DFT results

## W3Pd (#223)
HSE12s+SOC results
computed energy band gap: 0.00 eV

## In4AlP4Sb (#44), +0.75% axial strain in the [010] direction
DFT-PBEsol results
computed energy band gap: 0.30 eV

## Mg2GeO4 (#227), -1.5% axial strain in the [001] direction
vdW-DF2 results
computed energy band gap: 2.71 eV
measured: Mg2GeO4 (spinel, Fd-3m): optical gap = 5.1 eV (film, spectroscopic ellipsometry)

## MgWS4 (#15)
DFT-HSE06 results
computed energy band gap: 1.27 eV

## SrCa5Sb3At3 (#8), at 6 gigapascals
DFT-HSE06 results
computed energy band gap: 1.35 eV

## Zn2TeSe (#8), +2.4% (001) biaxial strain
DFT (LDA) results
computed energy band gap: 0.96 eV
measured: unstrained ZnSe0.5Te0.5 (alloy, F-43m): band gap = 2.3 eV

## CsRbHgTe (#216)
DFT-HSE06 results
computed energy band gap: 2.54 eV

## MgZnS2 (#115)
CAM-B3LYP results
remark: doubtful: differences from other cells or methods may come from unequal k-meshes, smearings or other settings
computed energy band gap: 6.63 eV

## cubic antiperovskite Ca3GeO (Pm-3m), +1.5% uniaxial strain along [001]
DFT-HSE06 results
computed energy band gap: 0.42 eV
measured: Ca3GeO (Imma): optical gap = 0.8 eV (from a Tauc plot for a direct gap, at room temperature, by diffuse reflectance, on a pressed powder)

## AgAl (#129)
DFT-HSE06 results
computed energy band gap: 0.00 eV

## HgPbTe2 (P-4m2)
HISS+SOC results
computed energy band gap: 0.24 eV

## IrAgCu2 (#123), at 5 gigapascals
DFT-HSE06 results
computed energy band gap: 0.00 eV

## magnesite (MgCO3) (R-3c)
ωB97X results
computed energy band gap: 12.64 eV

## RbNa2CuO2 (#139)
DSH results
computed energy band gap: 5.34 eV

## Nb2TaC3 (#71)
DFT-HSE06 results
computed energy band gap: 0.00 eV

## zinc-blende ZnSe (#216)
DFT-HSE06 results
computed energy band gap: 2.43 eV
measured: band gap = 2.67 eV (300 K, direct)

## MnCuN (#129), at 12 gigapascals
LAK results
computed energy band gap: 0.00 eV

## KAlSbH (#160), +1% (0001) biaxial strain
vdW-DF3-opt1 results
computed energy band gap: 1.74 eV

## KScSe2 (#164)
DFT-HSE06 results
computed energy band gap: 2.40 eV

## o-HfO2 (#29), -2% (100) biaxial strain
DFT-HSE06 results
computed energy band gap: 6.17 eV
measured: unstrained HfO2 (phase not stated): band gap = 5.8 eV (approximate value)

## AlBiSe (#11), +1.2% axial strain in the [010] direction
rVV10 results
computed energy band gap: 0.50 eV

## MgZn2P2 (P-3m1)
DFT-r2SCAN results
computed energy band gap: 0.93 eV

## Pd3S2 (#155)
DFT-HSE06 results
computed energy band gap: 0.00 eV

## TiNb2Ni2Ru (#139)
DFT-HSE06 results
computed energy band gap: 0.00 eV